DFT results

Task: estimate the rev-vdW-DF2 result for trigonal Ta₂VS₆ [P3̄1m, trigonal].
Answer: net moment 0.15 μB per atom

Task: estimate the LDA (VWN) result for monoclinic MgRh₆Ni [C2/m, monoclinic].
Answer: net moment 0.00 μB per atom

Task: estimate the rMS-RPBEl result for trigonal Pt₂PdMn₃ [P3m1, trigonal] (remark: not the ground state).
Answer: net moment 2.13 μB per atom

Q: What does GAM give for monoclinic Co₃Ni₄Pt [P2/m, monoclinic]?
A: The net moment is 1.08 μB per atom.

Task: estimate the DFT (PBEsol) result for tetragonal BaCaMnZn₂As₂O₂ [I4mm, tetragonal].
Answer: net moment 0.48 μB per atom

Task: estimate the optB88-vdW+SOC result for CoNi2Ge [P4/mmm].
Answer: net moment 0.24 μB per atom

Task: estimate the SCAN result for orthorhombic Hf₂TiVO₈ [Pmm2, orthorhombic] (at 4.5 GPa).
Answer: net moment 0.08 μB per atom

Q: What does HSE06 hybrid DFT give for trigonal CaFeTeO₆ [P312, trigonal] (spins up-up-down)?
A: The net moment is 0.07 μB per atom.

Measurements on unstrained MnCo2Ge (Fm-3m) find a saturation moment per atom of 1.27 μB (low temperature compared to Tc, SQUID magnetometry).
Task: estimate the HISS result for Heusler MnCo₂Ge (-2% biaxial strain in the (111) plane).
Answer: net moment 1.91 μB per atom

Task: estimate the DFT (PBEsol) result for orthorhombic Fe₁₂GaGe₃ [Imm2, orthorhombic] (spins ferromagnetic).
Answer: net moment 1.55 μB per atom

Q: What does r2SCAN meta-GGA give for monoclinic Co₅Cu₂ [C2/m, monoclinic]?
A: The net moment is 1.30 μB per atom.

As measured, PuSb (Fm-3m) has a saturation moment per atom of 0.335 μB (magnetization along the easy [100] axis).
Q: What does PBEsol+SOC give for rock-salt PuSb?
A: The net moment is 2.33 μB per atom.

Q: What does rev-vdW-DF2 give for monoclinic TaCoS₂ [P2₁/c, monoclinic] (at 6 GPa)?
A: The net moment is 0.12 μB per atom.

Task: estimate the DFT (PBEsol) result for tetragonal MnMo [P4/nmm, tetragonal] (remark: not the ground state).
Answer: net moment 0.63 μB per atom

Q: What does v2-sregTM give for tetragonal Mn₂CrIr₂CuGa₂ [P4̄m2, tetragonal] (remark: doubtful)?
A: The net moment is 0.60 μB per atom.

Q: What does DFT-LDA give for orthorhombic Mn₃In₂Si [Cmmm, orthorhombic] (remark: doubtful: the cells may differ in a second way, such as a distortion that only some of them made, so their differences needn't come from the stated change)?
A: The net moment is 1.31 μB per atom.

Q: What does TM give for Fe3Ni [Pm-3n]?
A: The net moment is 2.13 μB per atom.

Q: What does DFT (PBEsol) give for orthorhombic FePtPd₃Ir₃ [Pmm2, orthorhombic] (on the lattice of FePtPd3Ni3)?
A: The net moment is 0.38 μB per atom.

Q: What does HISS give for tetragonal Sr₂CoO₃Cl [P4/nmm, tetragonal] (spins alternating (100) planes)?
A: The net moment is 0.14 μB per atom.

Task: estimate the r2SCAN meta-GGA result for cubic HfNb₃Co₈Ru₄ [Pm3̄m, cubic].
Answer: net moment 1.25 μB per atom

Task: estimate the r2SCAN meta-GGA result for rhombohedral CaReF₆ [R3̄, rhombohedral] (-2.4% uniaxial strain along [0001]) (remark: doubtful: it relaxed to a cell whose proportions differ from the given one's by over 8%).
Answer: net moment 0.38 μB per atom

Q: What does DFT (PBEsol) give for tetragonal Ni₉AlSn₂ [I4/mmm, tetragonal] (I4/mmm order with 67% unlike pairs)?
A: The net moment is 0.04 μB per atom.

Q: What does mBJ give for monoclinic CsK₂Cr₃Te₆ [C2/m, monoclinic] (spins ferromagnetic)?
A: The net moment is 0.75 μB per atom.

Q: What does HSE06 hybrid DFT give for orthorhombic Cu₂CoSnS₄ [Fmm2, orthorhombic]?
A: The net moment is 0.00 μB per atom.